gamma-CaCl2·4H2O: calculated and measured properties

Volume: calculated: r2SCAN+rVV10 12.1 Å³/atom | lab: 11.77 Å³/atom (diffraction); 13.04 Å³/atom (diffraction)